Q: What does r2SCAN meta-GGA give for Th2TlCN in I-4m2?
A: The ΔHf is -0.81 eV/atom.

Q: What does r2SCAN+rVV10 give for CsLuS2 in R-3m?
A: The ΔHf is -2.13 eV/atom.

Task: estimate the r2SCAN meta-GGA result for BaSrSi2O6 in P2_1.
Answer: ΔHf -3.22 eV/atom

Q: What does r2SCAN meta-GGA give for tetragonal ZrH2?
A: The ΔHf is -0.63 eV/atom.
Experimentally, ZrH2 (I4/mmm) has a formation enthalpy of -166 kJ/mol (at 298 K, by solution calorimetry).

Task: estimate the r2SCAN+rVV10 result for Lu2HgS4 in Fd-3m.
Answer: ΔHf -1.74 eV/atom

Task: estimate the r2SCAN+rVV10 result for Ag2BeCl4 in Fd-3m.
Answer: ΔHf -1.07 eV/atom

Task: estimate the HSE06+D3 result for BeGaAsI in I-4m2.
Answer: ΔHf -0.26 eV/atom

Task: estimate the DFT (PBE) result for AuZr5N3 in P4/mmm.
Answer: ΔHf -1.30 eV/atom

Q: What does r2SCAN meta-GGA give for La7Ni9 in Pm-3m?
A: The ΔHf is -0.11 eV/atom.

Q: What does r2SCAN meta-GGA give for Mg7O6(OH)2 in P-3m1?
A: The ΔHf is -2.64 eV/atom.

Task: estimate the r2SCAN+rVV10 result for LiCu2P2 in I4/mmm.
Answer: ΔHf -0.38 eV/atom

Task: estimate the r2SCAN meta-GGA result for CoCuGa in P2/m.
Answer: ΔHf -0.10 eV/atom

Task: estimate the r2SCAN+rVV10 result for TlSrOBr in P2_1/m.
Answer: ΔHf -1.93 eV/atom

Q: What does r2SCAN+rVV10 give for TlCl2 in I41/a?
A: The ΔHf is -1.04 eV/atom.

Task: estimate the r2SCAN meta-GGA result for MgTaN2 in P6_3/mmc.
Answer: ΔHf -1.30 eV/atom

Task: estimate the optB86b-vdW result for BiBr3 in C2/m.
Answer: ΔHf -0.73 eV/atom
In experiments on BiBr3 (P21/c), the formation enthalpy is -276 kJ/mol (298 K).

Task: estimate the r2SCAN meta-GGA result for Y3ThP4 in Pm-3m.
Answer: ΔHf -1.85 eV/atom

Q: What does DFT-LDA give for Cu2Ta3PS4 in Pm?
A: The ΔHf is -0.89 eV/atom.

Task: estimate the r2SCAN meta-GGA result for GaO(OH) in P2_12_12_1.
Answer: ΔHf -1.70 eV/atom
Experimentally, GaO(OH) (Pnma) has a formation enthalpy of -705.1 kJ/mol (powder, from solubility measurements and heat-capacity entropy).

Q: What does r2SCAN meta-GGA give for YPdCu4 in P-6m2?
A: The ΔHf is -0.32 eV/atom.

Task: estimate the DFT (PBEsol) result for Cu2Be in I4/mmm.
Answer: ΔHf -0.08 eV/atom

Q: What does r2SCAN meta-GGA give for NaPdSb in F-43m?
A: The ΔHf is -0.36 eV/atom.

Q: What does r2SCAN+rVV10 give for Zn4SiTe6 in P-42_1m?
A: The ΔHf is -0.40 eV/atom.

Q: What does DFT (PBE) give for Cs2Ba2Au7Sn2 in R-3m?
A: The ΔHf is -0.47 eV/atom.

Q: What does r2SCAN+rVV10 give for Cs2AgRhCl6 in Fm-3m?
A: The ΔHf is -1.52 eV/atom.

Q: What does r2SCAN meta-GGA give for Ca4SnSe5 in I4?
A: The ΔHf is -1.93 eV/atom.

Q: What does r2SCAN meta-GGA give for ThMn2Si2 in I4/mmm?
A: The ΔHf is -0.64 eV/atom.

Task: estimate the r2SCAN+rVV10 result for RbNaO in P4/nmm.
Answer: ΔHf -1.27 eV/atom

Q: What does r2SCAN+rVV10 give for CsAcO2 in P-3m1?
A: The ΔHf is -2.73 eV/atom.

Q: What does r2SCAN meta-GGA give for Na2ZnCl4 in Pnma?
A: The ΔHf is -1.81 eV/atom.

Q: What does r2SCAN meta-GGA give for Mg2Rh2PdSn4 in P3m1?
A: The ΔHf is -0.47 eV/atom.

Task: estimate the r2SCAN+rVV10 result for ThPtGaGe2 in I4mm.
Answer: ΔHf -0.72 eV/atom